Simulation summary

compound  symmetry  method  volume [Å³ per atom]  experiment
Zr6RuBi2  P-62m  r²SCAN  22.6  -
ZrSn2F8  P-1  r²SCAN+rVV10  15.6  -
Y6In2O  Fm-3m  r²SCAN+rVV10  25.0  -
LaGaBi2  P6/mmm  r²SCAN+rVV10  29.3  volume 29.10 Å³/atom (295 K, diffraction)
Mg2ZnO3  P-3m1  r²SCAN  9.4  -
Mg3InGaO6  R3m  r²SCAN  11.7  -
KPt3Ga2  P6/mmm  r²SCAN  18.4  -
FeMo7S16  P-6m2  vdW-DF3-opt2  17.6  -
NbMn2  P63/mmc  r²SCAN  14.7  -
Pd4Cu5Al  P-1  r²SCAN+rVV10  12.9  -
Sr4Ti3O10  I4/mmm  r²SCAN  12.6  -
ScZr3CON2  P4/mmm  r²SCAN  12.1  -